Calculated properties

formula	symmetry	case	theory	remark	average volume per atom [Å3/atom]	observed
ordered Pb2Cu2Te0.5S0.5Se2	P-1, No. 2	+1.2% (100) biaxial strain	DFT-PBEsol	-	23	-
Tl2NbO3F	I4mm, No. 107	[100] axis strained uniaxially by -0.5%	DFT-PBEsol	-	17	-
Be2Zn2STe3	R3m	-	PET-OMat-S (machine-learned potential)	-	24	-
C15 ZrCr2	Fd-3m	+1.5% biaxial strain in the (111) plane	DFT-r2SCAN	-	15	unstrained ZrCr2 (Fd-3m): volume 15.65 Å³/atom (diffraction)
FePSe	P21/c, No. 14	[001] axis strained uniaxially by -0.75%	SevenNet-0 (machine-learned potential)	-	14	-
CuCN	P6mm	+1.2% biaxial strain in the (11-20) plane	BLYP	doubtful: it relaxed to a cell whose proportions differ from the given one's by over 8%	20	-
TiCuB (titanium copper boride)	R3m, No. 160	-	r2SCAN-L	-	12	-
CaSn2S3 (calcium tin sulfide)	P-3m1, No. 164	-	DFT-r2SCAN	-	24	-
KP3O8	C2/m, No. 12	-	DFT (LDA)	-	11	-
TiNbAs	P4/nmm	-	optB88-vdW	-	17	-
YGaN2 (yttrium gallium nitride)	C2/m, No. 12	-	DFT-r2SCAN	-	12	-
V6WRu	P4/mmm	-	DFT-r2SCAN	-	14	-
intermetallic TiRhPtZn	I-4m2, No. 119	-	DFT-PBEsol	-	14	-
TmAgSe2 (thulium silver selenide)	P-421m, No. 113	-	DFT-PBEsol	-	23	-
Ba2PbS3 (barium lead sulfide)	P-3m1, No. 164	-	DFT-r2SCAN	-	31	-
C6H14Cl4CoP2	P21/c, No. 14	-	SevenNet-0+D3(BJ) (machine-learned potential)	-	11	-
AuVO2	R-3m	at 15 GPa	DFT-r2SCAN	-	11	-
Ta3WS6 (tantalum tungsten sulfide)	R3, No. 146	[11-20] axis strained uniaxially by +1.6%	DFT-PBEsol	-	17	-
MnAlSi (manganese aluminum silicide)	Pnma, No. 62	-	DFT-HSE06	-	12	-
RuGe (ruthenium germanide)	C2/m, No. 12	[001] axis strained uniaxially by +2%	DFT-PBEsol	-	15	-
AlSn2NbO6 (aluminum tin niobium oxide)	Amm2, No. 38	-	DFT-r2SCAN	-	13	-
ScHSSe	Cmc21, No. 36	+3% (010) biaxial strain	PET-MAD-S 1.6+D3(BJ) (machine-learned potential)	-	22	-
Ca2Fe2N3 (calcium iron nitride)	C2/m, No. 12	[010] axis strained uniaxially by -1.6%	PET-OMat-S (machine-learned potential)	-	13	-
RbKNaSb (rubidium potassium sodium antimonide)	P-6m2, No. 187	-	DFT (LDA)	-	37	-